Computed values

GGA-PBEsol predicts that BiNaSe2 [R-3m, no. 166] has a polycrystalline shear modulus in the Voigt-Reuss-Hill approximation of 22.10 GPa, a Young's modulus (Voigt–Reuss–Hill average) of 55.45 GPa, a c11 of 78.01 GPa, a c12 of 23.04 GPa and a c13 of 23.39 GPa.
PET-OMAD-S (machine-learned potential) predicts that yttrium nickel borocarbide (YNi2B2C) [I4/mmm, no. 139] has a polycrystalline shear modulus in the Voigt-Reuss-Hill approximation of 88.11 GPa, a Young's modulus (Voigt–Reuss–Hill average) of 229.1 GPa, a c11 of 328.8 GPa, a c12 of 127.2 GPa, a c13 of 132.3 GPa and a c33 of 279.2 GPa. Measurements on it find a C11 of 284 GPa (300 K, time of flight), a C12 of 145 GPa (single crystal, 300 K, ultrasonic time of flight), a C13 of 125 GPa (300 K, ultrasound) and a C33 of 261 GPa (300 K, ultrasound).
PET-OMAD-S (machine-learned potential) gives lanthanum sulfide (La2S3) [P-3m1, no. 164] a polycrystalline shear modulus in the Voigt-Reuss-Hill approximation of 16.57 GPa, a Young's modulus (Voigt–Reuss–Hill average) of 45.21 GPa, a c11 of 84.83 GPa, a c12 of 56.58 GPa, a c13 of 42.74 GPa and a c33 of 60.81 GPa.
GGA-PBEsol gives 3R-silver indium oxide (+3% biaxial strain in the (0001) plane) a polycrystalline shear modulus in the Voigt-Reuss-Hill approximation of 30.72 GPa, a Young's modulus (Voigt–Reuss–Hill average) of 84.10 GPa, a c11 of 147.7 GPa, a c12 of 58.66 GPa and a c13 of 80.20 GPa.
PET-OMat-S (machine-learned potential) predicts that Zr3CN2 [I4/mmm] has a polycrystalline shear modulus in the Voigt-Reuss-Hill approximation of 149.7 GPa, a Young's modulus (Voigt–Reuss–Hill average) of 369.8 GPa, a c11 of 427.5 GPa, a c12 of 163.0 GPa, a c13 of 111.3 GPa and a c33 of 466.2 GPa.
SevenNet-0 (machine-learned potential) gives NiAs-type NiTe [P63/mmc] a polycrystalline shear modulus in the Voigt-Reuss-Hill approximation of 11.72 GPa, a Young's modulus (Voigt–Reuss–Hill average) of 33.95 GPa, a c11 of 136.4 GPa, a c12 of 115.4 GPa, a c13 of 83.49 GPa and a c33 of 163.9 GPa.
GGA-PBEsol gives CuAu-ordered InGaP2 [P-4m2] a polycrystalline shear modulus in the Voigt-Reuss-Hill approximation of 40.45 GPa, a Young's modulus (Voigt–Reuss–Hill average) of 102.8 GPa, a c11 of 135.8 GPa, a c12 of 30.20 GPa and a c13 of 56.45 GPa.
SevenNet-0 (machine-learned potential) gives Na2Zn [I4/mcm] a polycrystalline shear modulus in the Voigt-Reuss-Hill approximation of 7.86 GPa, a Young's modulus (Voigt–Reuss–Hill average) of 20.83 GPa, a c11 of 25.55 GPa, a c12 of 14.56 GPa, a c13 of 15.41 GPa and a c33 of 39.86 GPa.
GGA-PBEsol predicts that GaSrSiH [P3m1, no. 156] (+2.4% biaxial strain in the (0001) plane) has a polycrystalline shear modulus in the Voigt-Reuss-Hill approximation of 42.14 GPa, a Young's modulus (Voigt–Reuss–Hill average) of 97.28 GPa, a c11 of 131.5 GPa, a c12 of 23.53 GPa and a c13 of 20.85 GPa.
PET-OMAD-S (machine-learned potential) predicts that Fe2VNbSb2 [P-4m2, no. 115] has a polycrystalline shear modulus in the Voigt-Reuss-Hill approximation of 53.56 GPa, a Young's modulus (Voigt–Reuss–Hill average) of 146.1 GPa, an ω_max(Γ) of the simulation cell of 326.5 cm⁻¹, a mixing energy relative to NbFeSb and VFeSb in the F-43m structure of 10.36 meV/atom, a ν_VRH of 0.364 and a longitudinal wave velocity of the polycrystalline aggregate of 5.454 km/s.
PET-MAD-S 1.6 (machine-learned potential) gives Ag2AuSb [P-3m1, no. 164] a polycrystalline shear modulus in the Voigt-Reuss-Hill approximation of 9.20 GPa, a Young's modulus (Voigt–Reuss–Hill average) of 26.64 GPa, a c11 of 94.96 GPa, a c12 of 80.90 GPa, a c13 of 73.72 GPa and a c33 of 118.5 GPa.
GGA-PBEsol gives AuK2P [Cmcm, no. 63] a polycrystalline shear modulus in the Voigt-Reuss-Hill approximation of 11.56 GPa, a Young's modulus (Voigt–Reuss–Hill average) of 30.05 GPa, a ν_VRH of 0.300, a longitudinal wave velocity of the polycrystalline aggregate of 2.949 km/s and a shear sound speed (polycrystalline) of 1.576 km/s.
GGA-PBE predicts that indium antimonide-I has a polycrystalline shear modulus in the Voigt-Reuss-Hill approximation of 19.48 GPa, a Young's modulus (Voigt–Reuss–Hill average) of 49.79 GPa, a c11 of 55.00 GPa, a c12 of 28.56 GPa, a c44 of 25.27 GPa and a ν_VRH of 0.278. In experiments on it, the shear modulus is 23 GPa (isotropic average), the Young's modulus is 61.9 GPa (zincblende, isotropic polycrystal average), the C11 is 69.18 GPa (zincblende, extrapolated to 0 K from 4.2 K, at 10 MHz, ultrasound), the C12 is 36.7 GPa (ZnS type, single crystal, adiabatic), the C44 is 30.2 GPa (cubic, single crystal, 298 K) and the Poisson's ratio is 0.298 (isotropic average of measured elastic constants).
PET-OMAD-S (machine-learned potential) predicts that BNO4 [I-4, no. 82] has a polycrystalline shear modulus in the Voigt-Reuss-Hill approximation of 106.0 GPa, a Young's modulus (Voigt–Reuss–Hill average) of 246.8 GPa, a c11 of 264.3 GPa, a c12 of -6.61 GPa, a c13 of 90.30 GPa and a c33 of 242.2 GPa.
PET-OMAD-S (machine-learned potential) gives hexagonal niobium diboride a polycrystalline shear modulus in the Voigt-Reuss-Hill approximation of 184.1 GPa, a Young's modulus (Voigt–Reuss–Hill average) of 444.4 GPa, a c11 of 523.3 GPa, a c12 of 99.29 GPa, a c13 of 175.4 GPa and a c33 of 344.5 GPa. In experiments on NbB2 (P6/mmm), the Young's modulus is 630 GPa.
GGA-PBEsol gives MgSrO2 [P4/mmm, no. 123] a polycrystalline shear modulus in the Voigt-Reuss-Hill approximation of 73.64 GPa, a Young's modulus (Voigt–Reuss–Hill average) of 181.2 GPa, an ω_max(Γ) of the simulation cell of 477.0 cm⁻¹, a ν_VRH of 0.230, a longitudinal wave velocity of the polycrystalline aggregate of 6.968 km/s and a shear sound speed (polycrystalline) of 4.125 km/s.